Calculated properties

BEEF-vdW predicts that epsilon-indium(III) sulfide (+5.4% [112̄0]/[11̄00] shear strain) has a theoretical band gap of 0.57 eV. When unstrained In2S3 (I41/amd) is measured, the band gap is 2.1 eV.
B1WC gives Ba3ZnN2O [P4/mmm] a theoretical band gap of 1.37 eV.
DFT (LDA) gives Np1 Sn3 [P4/mmm] (biaxially strained by +1.5% in the (100) plane, cell otherwise fixed) a theoretical band gap of 0.00 eV. As measured, unstrained Np1 Sn3 (phase not stated) has a band gap of 0 eV (metallic, no gap).
DFT-HSE06 predicts that Ca1 Ga3 Li1 [I4̄m2] (at the lattice parameters of CaZnGa₃) has a theoretical band gap of 0.00 eV.
DFT-r2SCAN gives La5 P4 Sb1 [C2/m] (-0.5% (001) biaxial strain) a theoretical band gap of 0.00 eV.
DFT-HSE06 gives MgScIr4 [F-43m] (-0.5% uniaxial strain along [111]) a theoretical band gap of 0.00 eV.
DFT-HSE06 predicts that Al3 Co3 Li3 Nb2 Ta1 [Cc] has a theoretical band gap of 0.55 eV.
vdW-DF gives Cd4 Mg2 S1 Se5 [P1] (at the lattice parameters of Mg₂Hg₄Se₅S) a theoretical band gap of 1.42 eV.
PBEsol+DMFT predicts that barium ruthenate (BaRuO₃) [P6₃mc] (+3% (101̄0) biaxial strain) has a theoretical band gap of 0.00 eV.
HSE06+D3(BJ) gives S2 Sb4 Se3 Te1 [Pm] (at the lattice parameters of In₄S₂Se₃Te) a theoretical band gap of 0.38 eV.
N12 gives HfZrSe2Te2 [P-3m1] (-1% biaxial strain in the (0001) plane) a theoretical band gap of 0.00 eV.
HSE06@PBE predicts that Cl1 H1 Li2 [R3̄m] has a theoretical band gap of 5.12 eV.
DFT (LDA) predicts that C₁₄H₁₂O₈S₄ [P1̄] (+3.6% uniaxial deformation along [100], cell otherwise fixed) has a theoretical band gap of 0.79 eV.
DFT-HSE06 gives Fe2Ir2Co2GaSi [P-4m2] a theoretical band gap of 0.00 eV.
rVV10 predicts that C₁₄H₁₄Cl₂N₂OZn [P1̄] (3 GPa) (remark: doubtful: the cell isn't fully relaxed) has a theoretical band gap of 1.70 eV.
BLYP gives Cd3 Se5 Te1 Zn3 [P3m1] a theoretical band gap of 0.36 eV.
DFT-r2SCAN gives Be3 Mo1 N3 [Cmcm] a theoretical band gap of 0.00 eV.
DFT-PBEsol predicts that Ag1 Nb1 O4 Zn1 [C2] (I4̄ ordering) has a theoretical band gap of 1.93 eV.
DFT-HSE06 predicts that Cd1 Pb2 S6 Sn3 [C2/m] (uniaxial strain ∥ [100]: -1%) has a theoretical band gap of 0.62 eV.
TM predicts that Pd7 Ta1 [I4/mmm] (biaxially strained by +3% in the (110) plane, cell otherwise fixed) has a theoretical band gap of 0.00 eV.
DFT-HSE06 gives Cs4Li3AgTi2Te8 [C2] (-1% biaxial strain in the (001) plane) a theoretical band gap of 2.06 eV.
DFT-PBEsol predicts that Ge2 Ir1 Ni1 [P2₁/c] has a theoretical band gap of 0.00 eV.
DFT-HSE06 gives Al1 Ga2 Hf1 Zn3 [C2/m] (C2/m-type order, 67% pairs of dissimilar atoms) a theoretical band gap of 0.00 eV.
AM05 gives Hf2 Ir1 Mn3 [R3̄m] (up-up-down magnetic order) a theoretical band gap of 0.00 eV.
DFT-r2SCAN predicts that Pd8 Se1 Te1 [C2] (biaxially strained by +2% in the (001) plane, cell otherwise fixed) has a theoretical band gap of 0.00 eV.
DFT-PBEsol predicts that Sb2 Ta1 Ti5 [P4̄m2] (uniaxial strain ∥ [001]: +1%) has a theoretical band gap of 0.00 eV.
DFT-HSE06 predicts that Mo1 Nb1 Ta4 [C2/m] has a theoretical band gap of 0.00 eV.
HSE06@PBE gives lanthanum fluoride selenide (LaSeF) [P6₃/mmc] (+1% (0001) biaxial strain) a theoretical band gap of 2.77 eV. When unstrained LaSeF (P63/mmc) is measured, the band gap is 2.81 eV (powder, diffuse reflectance).
DFT-r2SCAN predicts that IrCo2PdGa4 [C2/m] (C2/m order) has a theoretical band gap of 0.00 eV.
DFT-HSE06 predicts that paramelaconite (Cu₄O₃) (+1.5% uniaxial deformation along [100], cell otherwise fixed) (remark: doubtful) has a theoretical band gap of 1.78 eV. Experimentally, Cu4O3 (I41/amd) has a band gap of 1.5 eV (film, optical absorption).
TASK gives Mo1 N4 Ru2 Ti1 [P3̄m1] (at the lattice parameters of CrRu₂MoN₄) a theoretical band gap of 0.00 eV.
MS0 gives Ag1 Cd2 In1 Se4 [I4̄2m] a theoretical band gap of 0.54 eV.